First-principles data

[DFT-PBEsol] (100) RuC2 surface (Pmmn), 5.1 Å film (remark: doubtful: the cells may differ in a second way, such as a distortion that only some of them made, so their differences needn't come from the stated change): density of states within about 0.2 eV of the Fermi level = 0.627 states/eV per atom
[DFT-PBE] α-Pt2Si: density of states within about 0.2 eV of the Fermi level = 0.262 states/eV per atom, mean Fermi velocity = 10.14 10⁵ m/s
[DFT-PBEsol] Ti2NbAl3 (P-3m1), (10-10) surface, 11.7 Å film: density of states within about 0.2 eV of the Fermi level = 0.835 states/eV per atom
[PBE+D2] (100) ZrGa3 surface (I4/mmm), 7.8 Å film: density of states within about 0.2 eV of the Fermi level = 0.680 states/eV per atom
[DFT-PBE] (001) IrTe2 surface (C2/m), 8.8 Å film: density of states within about 0.2 eV of the Fermi level = 0.314 states/eV per atom
[r²SCAN+rVV10] BaFe2S4 (I4/m): density of states within about 0.2 eV of the Fermi level = 0.605 states/eV per atom
[DFT (LDA)] TiSi2, (001) surface slab, about 11 Å thick, with Ta for the outermost Ti: density of states within about 0.2 eV of the Fermi level = 0.727 states/eV per atom
[rSCAN] (001) B20-type MnGe surface, 4.7 Å film: density of states within about 0.2 eV of the Fermi level = 0.492 states/eV per atom, spin polarisation near the Fermi level = 16.60 %, largest spin moment on one atom = 3.189 μB
[SCAN] VSSe (P3m1), freestanding sheet, 3 layers: density of states within about 0.2 eV of the Fermi level = 0.736 states/eV per atom
[DFT-PBEsol] CoPd (P63/mmc): density of states within about 0.2 eV of the Fermi level = 1.021 states/eV per atom, mean Fermi velocity = 3.326 10⁵ m/s, spin polarisation near the Fermi level = -73.09 %, largest spin moment on one atom = 1.937 μB [measured: CoPd (alloy, Fm-3m): ordered moment = 2 μB (for Co, neutron diffuse scattering)]
[DFT-PBE] Al2Cu (C2/m): density of states within about 0.2 eV of the Fermi level = 0.289 states/eV per atom
[AM05] Nb2W3 (C2/m): density of states within about 0.2 eV of the Fermi level = 0.490 states/eV per atom
[DFT-PBE] Hf3N2 (R3m): density of states within about 0.2 eV of the Fermi level = 0.586 states/eV per atom
[DFT (LDA)] NbSe2 (P63/mmc), freestanding sheet, 3 layers: density of states within about 0.2 eV of the Fermi level = 0.866 states/eV per atom
[DFT-r2SCAN] full-Heusler Co2ZrGa (Fm-3m): density of states within about 0.2 eV of the Fermi level = 0.346 states/eV per atom, mean Fermi velocity = 4.019 10⁵ m/s, spin polarisation near the Fermi level = 85.01 %, largest spin moment on one atom = 0.749 μB
[r²SCAN+rVV10] (001) Ni3Ga4 surface (C2/m), 9.1 Å film (remark: doubtful): density of states within about 0.2 eV of the Fermi level = 0.501 states/eV per atom
[DFT-PBE] Cu, (001) surface slab, about 11 Å thick, with Al for the outermost Cu: density of states within about 0.2 eV of the Fermi level = 0.444 states/eV per atom
[DFT-PBE] θ-TaN (P-6m2), (11-20) surface, 8.9 Å film: density of states within about 0.2 eV of the Fermi level = 0.530 states/eV per atom
[DFT-PBEsol] (0001) ReFe3 surface (P63/mmc), 8.1 Å film: density of states within about 0.2 eV of the Fermi level = 1.179 states/eV per atom, spin polarisation near the Fermi level = -1.20 %, largest spin moment on one atom = 1.710 μB
[vdW-DF-C09] (111) MnCo3 surface (Pm-3m), 5.9 Å film (remark: doubtful): density of states within about 0.2 eV of the Fermi level = 1.723 states/eV per atom
[DFT-PBEsol] (11-20) H-phase Ti2CS surface, 7.9 Å film: density of states within about 0.2 eV of the Fermi level = 0.488 states/eV per atom
[DFT-r2SCAN] (010) YIrC2 surface (Amm2), 11.6 Å film: density of states within about 0.2 eV of the Fermi level = 0.157 states/eV per atom
[DFT-PBE] AuCuGe2 (P-3m1), (10-10) surface, 13.7 Å film (remark: doubtful): density of states within about 0.2 eV of the Fermi level = 0.358 states/eV per atom
[DFT (LDA)] TiIrSi2 (Pmc21): density of states within about 0.2 eV of the Fermi level = 0.616 states/eV per atom